Sc4TaN5 (Immm) by r²SCAN => volume 11.1 Å³/atom
InSn4Te5 (indium tin telluride) (R-3m, #166) by r²SCAN => volume 31.8 Å³/atom
Y-Co-Ga compound Y6Co2Ga (Immm, #71) by r²SCAN => volume 24.9 Å³/atom
CdNa2SiO4 (Pc, #7) by r²SCAN => volume 13.8 Å³/atom
Sr3CaTi4O12 (strontium calcium titanium oxide) (C2, #5) by r²SCAN => volume 11.8 Å³/atom
CsK2CoO2 (I4/mmm) by r²SCAN => volume 22.5 Å³/atom
Ag2I3Cl (P-1, #2) by r2SCAN+rVV10 => volume 30.8 Å³/atom
Y-Co-Al compound Y3CoAl3 (Cmcm, #63) by r²SCAN => volume 22.3 Å³/atom
Ti-Cr-Rh compound Ti2CrRh (P4/mmm, #123) by r²SCAN => volume 14.4 Å³/atom
AgBiTe2 (R-3m) by r2SCAN+rVV10 => volume 29.0 Å³/atom; vs experiment: AgBiTe2 (P-3m1): volume 29.89 Å³/atom (diffraction)
Fe5Ga2Si (iron gallium silicide) (Pmmn, #59) by r²SCAN => volume 12.1 Å³/atom
AlGeTe3 (R-3, #148) by r2SCAN+rVV10 => volume 29.5 Å³/atom
Cr2Rh2C (R-3m) by r²SCAN => volume 11.3 Å³/atom
Y3AlN (yttrium aluminum nitride) (Pm-3m, #221) by r²SCAN => volume 21.7 Å³/atom
BaPb2Cl6 (barium lead chloride) (P-31m, #162) by r²SCAN => volume 35.0 Å³/atom
Ba3Ta4O12 (barium tantalum oxide) (Im-3m, #229) by r²SCAN => volume 13.9 Å³/atom
silicon monotelluride (Cmcm, #63) by r2SCAN+rVV10 => volume 31.0 Å³/atom
AgFeSe2O8 (C2/m, #12) by r2SCAN+U => volume 13.7 Å³/atom
TeBrCl (P2_1/c, #14) by r2SCAN+rVV10 => volume 30.4 Å³/atom
Mg2CoIr5B2 (magnesium cobalt iridium boride) (P4/mbm, #127) by r²SCAN => volume 12.8 Å³/atom
TiRu5Si4 (titanium ruthenium silicide) (P4/mmm, #123) by r²SCAN => volume 12.8 Å³/atom
Rb2CrSe3 (rubidium chromium selenide) (Cmcm, #63) by r²SCAN => volume 31.2 Å³/atom
Fe-Co-Ni compound FeCo4Ni4 (I4/mmm, #139) by r²SCAN => volume 10.7 Å³/atom
MgTi2B6 (magnesium titanium boride) (P6/mmm, #191) by r²SCAN => volume 8.9 Å³/atom